PET-MAD-S 1.6 (machine-learned potential) run on InZrCN (space group P4/mmm) finished: formation enthalpy = -0.33 eV atom⁻¹
GGA-PBEsol run on PtSe2, ultrathin sheet finished: a = 3.700 Å, vertical distance between the top and bottom atoms = 2.593 Å
GGA-PBEsol run on BaHCl (space group P4/nmm), (100) surface, 4.3 Å film finished: E_surf = 0.42 J/m²
GGA-PBEsol run on rock-salt LuSe (space group Fm-3m) finished: atomic volume = 21.4 Å³ per atom [experimental value: volume = 21.67 Å³/atom (diffraction)]